Computed values

## YP (Fm-3m), (001) surface, 14.0 Å film
DFT (PBEsol) results
work function Φ: 4.13 eV

## MgAl (R-3m, No. 166), (10-10) slab, film thickness 6.2 Å
MACE-MPA-0 (machine-learned potential) results
surface energy: 0.73 J/m2

## Ti2Ni2AlSb (R3m), Y substituting for Ti (site 1 of 2), 1 in 8
DFT (PBEsol) results
substitution energy: 0.61 eV

## Ba2CaHfZr2O9 (Amm2, No. 38)
DFT (PBE) results
density: 6.133 g cm⁻³
average nearest-neighbour interatomic distance: 2.199 angstrom
length of lattice vector a: 4.183 angstrom
unit-cell edge length b: 5.929 angstrom
c-axis length: 17.90 angstrom
average distance from Hf to its 6 nearest neighbors: 2.088 angstrom

## NaBiS2 (sodium bismuth disulfide), thin (11-20)-oriented layer, t_film ≈ 8 Å, surface ∥ parent {110}_cubic
DFT (PBEsol) results
ionization potential (IP): 4.80 eV

## orthorhombic calcium zirconium trioxide (Pnma, No. 62), (100) slab, film thickness 11.6 Å
DFT (PBE) results
electron affinity: 2.18 eV

## t-hafnium(IV) oxide, (100) slab, film thickness 7.2 Å
DFT (PBEsol) results
ionization potential (IP): 5.95 eV

## HfZrMo4 (F-43m), neutral Hf-on-Mo antisite, 24-atom cell
DFT (PBE) results
mean density of states in a window of roughly ±0.4 eV centred on EF: 0.662 states/eV per atom

## LaAlO3 (I4/mcm), (100) surface, 8.1 Å film
DFT (PBE) results
electron affinity: 2.38 eV

## 1T-HfSe2 (P-3m1), sheet, 2 layers
DFT (LDA) results
electron affinity: 5.32 eV

## beta-AgMgSb, neutral magnesium-on-silver antisite (MgAg), 24-atom supercell
DFT (PBE) results
mean outward displacement of first-shell atoms from the defect site: 0.024 angstrom
largest displacement of a host atom: 0.213 angstrom

## Co2NiSi6 (Immm), (100) surface, 7.6 Å film
DFT (PBE) results
work function Φ: 4.99 eV

## AuSb2 (Pa-3), Bi substituting for Sb, 1 in 16
DFT (r2SCAN) results
length of lattice vector a: 6.747 angstrom
average bond length at the dopant site (4 nearest neighbors): 2.895 angstrom
lattice volume change on a per-atom basis: 0.718 %

## Pb5S3Se2 (R-3m, No. 166), (11-20) slab, film thickness 4.2 Å
DFT (r2SCAN) results
computed direct gap Eg,dir: 1.954 eV

## MoSTe (Pm, No. 6), bismuth dopant on a tellurium site (BiTe) (site 2 of 4), 12.5% Bi-doped
LAK results
mean density of states in a window of roughly ±0.4 eV centred on EF: 0.339 states/eV per atom

## Zr2Ti2CN3 (R3m, No. 160)
DFT (LDA) results
mean density of states in a window of roughly ±0.4 eV centred on EF: 0.349 states/eV per atom

## SrCaTi2O6 (I-42m, No. 121)
hybrid DFT (HSE06) results
computed bandgap energy: 3.61 eV

## Ga3P2As (I-4m2, No. 119)
PBEsol0 results
computed widest band gap in the vicinity of the Fermi level: 2.696 eV
computed HOMO-LUMO gap: 2.696 eV

## Rh3Co2Al5 (C2/m, No. 12), (100) slab, film thickness 18.0 Å
DFT (PBE) results
average nearest-neighbour interatomic distance: 2.490 angstrom
slab thickness between the outermost nuclei: 16.75 angstrom
minimum interatomic distance: 2.424 angstrom

## Ti2O (dititanium monoxide), thin (10-11)-oriented layer, ca. 11 Å thick
DFT (LDA) results
mean density of states in a window of roughly ±0.2 eV centred on EF: 0.602 states/eV per atom

## MgHgZn2S4 (P3m1, No. 156), antimony dopant on a sulfur site (SbS) (next to 3 Hg and 1 Zn), on 1 of 16 sublattice sites
DFT (LDA) results
remark: doubtful: it includes the strain energy of another functional's geometry
substitution energy: 2.10 eV

## Hf4ZrN5 (Immm), (010) surface, 9.1 Å film
DFT (PBE) results
work function Φ: 2.19 eV

## Zn2CdS3 (Cmc2_1, No. 36)
DFT (PBEsol) results
average distance from Cd to its 4 nearest neighbors: 2.524 angstrom

## β-lanthanum metal, (001) slab, film thickness 10.3 Å
DFT (PBEsol) results
surface energy: 0.86 J/m2

## ScGaAl2N4 (Pm, No. 6), zinc dopant on a gallium site (ZnGa), on 1 of 4 sublattice sites
DFT (PBEsol) results
remark: doubtful: the cell isn't fully relaxed
substitution energy: 2.64 eV

## CaF2 (calcium difluoride) (Pmc2_1, No. 26), (010) slab, film thickness 16.7 Å
DFT (r2SCAN) results
ionization potential (IP): 8.28 eV
measured: CaF2 (Fm-3m): ionisation energy = 11.96 eV (printed as work function, Fermi energy plus half the gap)

## Cu (copper) (Fm-3m, No. 225), (001) slab, film thickness 7.1 Å
PET-OMat-S (machine-learned potential) results
surface energy: 1.60 J/m2
measured: Cu (Fm-3m): mean surface energy = 1.7 J/m² (approximate, solid-vapour)

## SnSSe, neutral sulfur-on-tin antisite (SSn) (next to 2 S and 4 Se) in a sheet, 36-atom supercell
HSE06@PBE results
computed widest band gap in the vicinity of the Fermi level: 1.556 eV
computed HOMO-LUMO gap: 1.556 eV

## AlP3O9 (Cc)
MACE-MPA-0 (machine-learned potential) results
V/N: 12.2 Å^3/atom
measured: AlP3O9 (P21/c): volume = 13.98 Å³/atom (296 K, diffraction)

## InGaAlP3 (Cm, No. 8), (010) slab, film thickness 8.0 Å
HSE06@PBE results
electron affinity: 3.76 eV

## Zr3Cd, (111) film, about 8 Å thick
DFT (PBEsol) results
mean density of states in a window of roughly ±0.2 eV centred on EF: 1.512 states/eV per atom

## rhombohedral sodium metaniobate (R3c, No. 161), (11-20) slab, film thickness 10.8 Å
DFT (PBEsol) results
remark: doubtful: it includes the strain energy of another functional's geometry
surface energy: 1.01 J/m2